How well do first-principles methods describe cubic ReO3?

### Debye temperature
| source | value | notes |
|---|---|---|
| PET-OMAD-S (machine-learned potential) | 595.3 K | calculated |
| GGA-PBE | 586.1 K | calculated |
| GGA-PBEsol | 590.9 K | calculated |
| optB88-vdW | 587.1 K | calculated |
| PET-MAD-S 1.6 (machine-learned potential) | 590.4 K | calculated |
| SG4 | 594.1 K | calculated |
| r²SCAN | 598.3 K | calculated |
| r²SCAN+SOC | 606.2 K | calculated |
| experiment | 576.1 K | cubic, single crystal, 293 K, from elastic constants, from Hill average of single-crystal elastic constants, resonance |
| experiment | 327 K | cubic ReO3 type, calorimetric, specific heat |
| experiment | 544.8 K | cubic, single crystal, 300 K, from elastic constants, from Hill average of single-crystal elastic constants, ultrasonic pulse |
| experiment | 460 K | ReO3 type, calorimetric, from low-temperature specific heat |

### Shear modulus
| source | value | notes |
|---|---|---|
| PET-OMAD-S (machine-learned potential) | 132.9 GPa | calculated |
| r²SCAN+SOC | 137.6 GPa | calculated |
| SG4 | 131.3 GPa | calculated |
| GGA-PBE | 127.8 GPa | calculated |
| GGA-PBEsol | 129.8 GPa | calculated |
| optB88-vdW | 128.7 GPa | calculated |
| r²SCAN | 138 GPa | calculated |
| PET-MAD-S 1.6 (machine-learned potential) | 130.5 GPa | calculated |
| experiment | 110.4 GPa | cubic, 300 K, Hill average from single-crystal elastic constants, ultrasonic pulse |
| experiment | 125.76 GPa | cubic, 293 K, Hill average from single-crystal elastic constants, resonance |

### Poisson's ratio
| source | value | notes |
|---|---|---|
| r²SCAN | 0.281 | calculated |
| PET-OMAD-S (machine-learned potential) | 0.272 | calculated |
| GGA-PBE | 0.276 | calculated |
| PET-MAD-S 1.6 (machine-learned potential) | 0.281 | calculated |
| r²SCAN+SOC | 0.279 | calculated |
| GGA-PBEsol | 0.285 | calculated |
| SG4 | 0.282 | calculated |
| optB88-vdW | 0.278 | calculated |
| experiment | 0.212 | cubic, 300 K, Hill average from single-crystal elastic constants, ultrasonic pulse |